Q: What does HSE06 give for triclinic CsSbAsS$_4$ (No. 2)?
A: The calculated band gap E$_g$ is 2.41 eV.

Q: What does an optimally tuned hybrid with spin-orbit coupling give for orthorhombic ZnGeAsP (No. 24)?
A: The calculated band gap E$_g$ is 1.60 eV.

Task: estimate the HSE06 result for Na2Ti12O25 (P1).
Answer: calculated band gap E$_g$ 4.58 eV

Task: estimate the HSE06 result for rhombohedral SrGe(BO$_3$)$_2$ (No. 148).
Answer: calculated band gap E$_g$ 6.50 eV

Q: What does r²SCAN give for hexagonal V$_2$RhC (No. 194)?
A: The calculated band gap E$_g$ is 0.00 eV.

Q: What does HSE06 give for tetragonal Dy$_2$CO (No. 141) (remark: 4f levels left out)?
A: The calculated band gap E$_g$ is 0.00 eV.

Q: What does HSE06 give for calcite-type scandium borate (No. 167)?
A: The calculated band gap E$_g$ is 6.30 eV.

Task: estimate the r2SCAN+rVV10 result for monoclinic Ag$_2$ZnBr$_2$Cl$_2$ (No. 5).
Answer: calculated band gap E$_g$ 2.47 eV

Q: What does GW (G0W0@r2SCAN) give for tetragonal Li$_2$CdI$_4$ (No. 121) (start: r²SCAN)?
A: The calculated band gap E$_g$ is 5.02 eV.

Q: What does DD-r2SCANH with spin-orbit coupling give for orthorhombic Mg$_2$CdZnS$_4$ (No. 31)?
A: The calculated band gap E$_g$ is 4.34 eV.

Task: estimate the r²SCAN result for Y6SbO12 (R-3).
Answer: calculated band gap E$_g$ 0.00 eV

Task: estimate the HSE06 result for orthorhombic tantalum pentoxide (Ta$_2$O$_5$) (No. 59).
Answer: calculated band gap E$_g$ 3.91 eV
As measured, Ta2O5 (phase not stated) has a band gap of 4.2 eV (300 K).

Task: estimate the r²SCAN result for Tm6Ni2Ge (Immm) (remark: 4f levels left out).
Answer: calculated band gap E$_g$ 0.00 eV

Q: What does HSE06 give for tetragonal BaZnSbF (No. 129) (remark: without spin-orbit coupling)?
A: The calculated band gap E$_g$ is 0.11 eV.

Q: What does TASK give for orthorhombic germanium disulfide?
A: The calculated band gap E$_g$ is 3.35 eV.
When GeS2 (amorphous, glass) is measured, the optical gap is 3.2 eV (approximate).

Q: What does DD-r2SCANH with spin-orbit coupling give for rhombohedral lanthanum aluminate?
A: The calculated band gap E$_g$ is 6.25 eV.
In experiments on it, the band gap is 5.6 eV (single crystal, optical measurement).

Q: What does HSE06 give for monoclinic InSCl (No. 14)?
A: The calculated band gap E$_g$ is 3.44 eV.

Q: What does HSE06 give for LaBi3Te6 (R3m) (remark: without spin-orbit coupling)?
A: The calculated band gap E$_g$ is 0.99 eV.

Task: estimate the HSE06 result for monoclinic Cu$_2$In$_2$Te$_3$S (No. 5).
Answer: calculated band gap E$_g$ 1.02 eV

Task: estimate the HSE06 result for beta-vanadium pentoxide.
Answer: calculated band gap E$_g$ 2.89 eV
In experiments on V2O5 (orthorhombic layered (Pmmn)), the optical gap is 2.3 eV (single crystal, 300 K, transmission EELS).

Q: What does r2SCAN+U give for Sr3FeMoO7 (I4mm, no. 107)?
A: The calculated band gap E$_g$ is 1.06 eV.

Q: What does HSE06 give for hexagonal CsNiI$_3$ (No. 194)?
A: The calculated band gap E$_g$ is 2.67 eV.
Measurements on CsNiI3 (P63/mmc) find an optical gap of 1.47 eV (powder, diffuse reflectance).

Task: estimate the HSE06 result for orthorhombic SrZr$_5$O$_{11}$ (No. 63).
Answer: calculated band gap E$_g$ 5.40 eV

Task: estimate the HSE06 result for hexagonal Sc$_3$AlN$_2$ (No. 194).
Answer: calculated band gap E$_g$ 0.00 eV

Task: estimate the an optimally tuned hybrid with spin-orbit coupling result for Zn2TeSe (P-4m2).
Answer: calculated band gap E$_g$ 2.17 eV
Measurements on ZnSe0.5Te0.5 (alloy, F-43m) find a band gap of 2.12 eV.

Task: estimate the r²SCAN result for tetragonal CsCuO (No. 139).
Answer: calculated band gap E$_g$ 1.31 eV

Q: What does HSE06 give for chalcopyrite ZnSnAs2 (I-42d)?
A: The calculated band gap E$_g$ is 0.70 eV.
As measured, ZnSnAs2 (I-42d) has a band gap of 0.7 eV (polycrystal, thermal gap from Arrhenius slope of high-temperature conductivity).

Task: estimate the r2SCANh result for triclinic lithium cadmium borate (LiCdBO$_3$) (No. 2).
Answer: calculated band gap E$_g$ 4.01 eV

Q: What does GGA-PBEsol give for orthorhombic CaMg$_4$Zn (No. 51)?
A: The calculated band gap E$_g$ is 0.00 eV.

Q: What does DD-r2SCANH with spin-orbit coupling give for tetragonal MgZn$_4$Te$_5$ (No. 82)?
A: The calculated band gap E$_g$ is 2.49 eV.

Q: What does r²SCAN give for tetragonal HfZrTi$_2$As$_2$ (No. 107)?
A: The calculated band gap E$_g$ is 0.00 eV.

Q: What does HSE06 give for tetragonal Ca$_2$BiF (No. 129)?
A: The calculated band gap E$_g$ is 1.48 eV.